- LaCu3Al2 (Cmmm): RPA on RPBE's orbitals, for r2SCAN's lowest face γ_RPA 1.48 J m⁻²
- GeOs4Te7 (R3), (10-11) surface: r²SCAN specific surface energy 0.8 J m⁻²
- MgPt(BO₃)₂ (R-3), neutral vacancy on the O sublattice: r²SCAN vacancy-induced change in total magnetic moment 0.00 μ_B
- KSr₂Nb₃Ru₈Sn₅ (P4/mmm): r²SCAN ΔH_f -0.4 eV atom⁻¹
- sodium ferrate (Na₂FeO₄) (Cmcm), (010) facet: r2SCAN+U+rVV10 (remark: perhaps lowered by a distortion) specific surface energy 0.4 J m⁻²
- ZrTa₂C₃ (Immm): r²SCAN cell volume per atom 12 Å³ per atom
- trirutile Ta₂VO₆(110) surface: r²SCAN specific surface energy 1.1 J m⁻²
- Sc₂Ni₂SnTe (I-42d): r2SCAN+rVV10 cell volume per atom 19 Å³ per atom
- Ti18Al5Sn7N9 (Amm2): r²SCAN cell volume per atom 14 Å³ per atom
- MgNbOsIr(210) surface (F-43m): r²SCAN electron work function 3.9 eV
- GdSeI (Pmmn): r2SCAN+rVV10 bulk elastic modulus 20 GPa
- Bi3SbTe6 (P21/m), neutral Bi vacancy: r2SCAN+rVV10 vacancy-induced change in total magnetic moment 0.00 μ_B
- X1-lutetium oxyorthosilicate: HSE06 theoretical electronic band gap 6.4 eV [measured: Lu2SiO5 (C2/c): optical gap 6.6 eV (8 K)]
- Tc₅Ge₃ (I4/mcm): r²SCAN cell volume per atom 14 Å³ per atom
- HgZnSn2P4 (I-4): r2SCAN+rVV10 ρ 5.50 g/cm3, energy above the convex hull of competing phases 25 meV per atom, E_coh 3.07 eV atom⁻¹
- lanthanum magnesium titanate (La₂MgTiO₆) (P2₁/c): r2SCAN+U cell volume per atom 12 Å³ per atom [measured: volume 12.10 Å³/atom (diffraction)]
- CuMg₂GaSe₄ (I-42m): r²SCAN cell volume per atom 24 Å³ per atom
- ScCoSi (Pnma), (101) surface: PET-MAD, on structures that it relaxed and DFT didn't (remark: on (101), next to Co, Sc and Si) dissociative adsorption barrier of gas-phase N₂ (MLIP, on MLIP-relaxed structures) 0.71 eV, MLIP energy of adjacent coadsorbed N₂ fragments (MLIP-relaxed structures) -0.03 eV
- SrCaBN₂Cl (P2₁/m): r²SCAN ρ 2.93 g/cm3, energy above the convex hull of competing phases 14 meV per atom, E_coh 5.22 eV atom⁻¹
- hafnium tungstate (HfW₂O₈) (C2/c): HSE06 theoretical electronic band gap 4.7 eV
- Be₂Se₃ (Pnma), no spin: r2SCAN+rVV10 cell volume per atom 19 Å³ per atom
- LaRhO3 (Pnma), (100) surface: r2SCAN+rVV10 (remark: about 0.5 eV more on a face of like energy) electron affinity (semilocal DFT) 3.67 eV, semilocal ionisation potential IP = E_vac − E_V 4.54 eV
- ReGeSb(111) surface (P4/nmm): PBEsol specific surface energy 0.8 J m⁻²
- MgFeRu3Os2Al2Si7 (P-1): r2SCAN+rVV10 magnetization M 0.0 μ_B/atom
- CsGaTe₂ (C2/c): r2SCAN+rVV10 ΔH_f -0.9 eV atom⁻¹
- Mn₂Co₂NiGeSb (Pmn2₁): r²SCAN ρ 8.29 g/cm3, energy above the convex hull of competing phases 56 meV per atom, E_coh 4.12 eV atom⁻¹, electronic density of states at the Fermi level N(E_F) 0.36 per eV per atom
- Ba3Ge2Te6 (R-3c), (01-15) surface: r²SCAN specific surface energy 0.3 J m⁻²
- Be₂SiC₂ (P4₂/nmc): r²SCAN bulk elastic modulus 199 GPa
- In₃(PO₄)₂(310) surface (I-43d): r²SCAN (remark: may be polar) specific surface energy 0.9 J m⁻²
- Li₁₃InNb₁₄O₂₈(11-20) surface (P-3): r²SCAN specific surface energy 1.6 J m⁻²
- Cd₅SeS₄ (R3m), Br on the S site: a hydrogen-like model (on r2SCAN's band mass) (remark: a hydrogen-like estimate) deepest defect level from the nearest band edge (HSE06) 0.02 eV, ionisation energy of the Br donor (E_CBM − E_D) from HSE06 0.02 eV
- Li8Th3ZrTe12 (C2), (20-1) surface: r²SCAN specific surface energy 0.5 J m⁻²